First-principles data

Ag2AsS3 (space group Imm2), -4.5% (100) biaxial strain, out-of-plane dimension fixed | PBEsol | lowest zone-center optical phonon frequency (negative if imaginary) 33.15 cm^-1
AuI (space group F-43m) | PBEsol | average volume per atom 32.4 A^3/atom [lab value: AuI (P42/ncm): volume 32.48 Å³/atom (diffraction)]
TiCoS2 (space group P-31m) | PBEsol (remark: doubtful: the cell and its end members may not have kept one structure) | mixing enthalpy with respect to P63/mmc TiS and P63/mmc CoS 85.37 meV/atom
Rb2SeCl4IBr (space group I4mm), +0.75% shear deformation between [100] and [001] | AM05 | calculated band gap Eg 1.78 eV
Ba2SrCaC4O12 (space group Pm) | HLE17 | calculated band gap Eg 5.74 eV
MgHg2Se3 (space group P6_3mc) | GW (G₀W₀@r²SCAN) | calculated band gap Eg 0.52 eV
Ca3Zn2Ga (space group P4/mmm), -1% (100) biaxial strain | PET-OMAD-S (machine-learned potential) | lowest zone-center optical phonon frequency (negative if imaginary) 84.70 cm^-1
Ni6InSb (space group P-6m2) | HSE06 | DOS within ~0.4 eV of EF 0.423 states/eV per atom | polycrystalline shear modulus in the Voigt-Reuss-Hill approximation 68.80 GPa | Hill Young's modulus EH 183.1 GPa | highest zone-center phonon frequency of the computed cell 260.9 cm^-1 | mixing enthalpy with respect to P63/mmc Ni3In and P63/mmc Ni3Sb 31.23 meV/atom | Poisson's ratio from the Hill-averaged bulk and shear moduli 0.330
In2Ga3BAs6 (space group Pmm2) | r2SCAN | average volume per atom 22.9 A^3/atom
M'-YTaO4 (space group P2/c), -2% (100) biaxial strain | r2SCAN | first-shell Y bond distance (max.) 2.467 Å | strain along the (100) plane normal 1.327 %
Na2PdH6 (space group Fm-3m) | sX-LDA | calculated band gap Eg 3.08 eV
CsRb2TaTe4 (space group I-42m) | GW (G₀W₀@PBEsol) | calculated band gap Eg 2.64 eV